Computed values

We ran r²SCAN on tetragonal GaAl4As2Sb3 (I-4m2) (-0.5% biaxial strain in the (001) plane) and found that its mean atomic volume is 26.6 Å3/atom.
When Os4FeGa5 (P4/mmm) (-0.8% biaxial strain in the (110) plane) is calculated with PET-OMat-S (machine-learned potential), the mean atomic volume is 13.8 Å3/atom.
We ran DFT-LDA on rhombohedral SnGe4S3Te2 (R3m) (+2.4% biaxial strain in the (0001) plane) and found that its mean atomic volume is 23.3 Å3/atom.
When trigonal Ga2B6N5P3 (P3m1) is calculated with r²SCAN, the mean atomic volume is 9.5 Å3/atom.
We ran GGA-PBEsol on cubic LiHfRhSn intermetallic (F-43m) and found that its mean atomic volume is 16.1 Å3/atom.
When Zr2Co2Li (Immm) is calculated with GGA-PBEsol, the mean atomic volume is 15.1 Å3/atom.
We ran r²SCAN on RbAlP (C2/m) and found that its mean atomic volume is 25.9 Å3/atom.
We ran HSE on tetragonal Ti2Fe2Ir2AlGa (P-4m2) and found that its mean atomic volume is 13.1 Å3/atom.
When monoclinic Co2MnNi6 intermetallic (C2/m) is calculated with r²SCAN, the mean atomic volume is 10.9 Å3/atom.
When Hg2Zn3S5 (R3m) (-1% uniaxial strain along [1-100]) is calculated with r²SCAN, the mean atomic volume is 21.9 Å3/atom.
We ran rigid-ion Morse (force field) on ilmenite-type MnGeO3 (R-3) (-1% biaxial strain in the (0001) plane) and found that its mean atomic volume is 10.4 Å3/atom. Experimentally, unstrained MnGeO3 (Pbca) has a volume of 12.20 Å³/atom (diffraction).
When C4N5S3 (P-1) is calculated with rVV10, the mean atomic volume is 13.6 Å3/atom. Measurements on it find a volume of 13.91 Å³/atom (293 K, diffraction).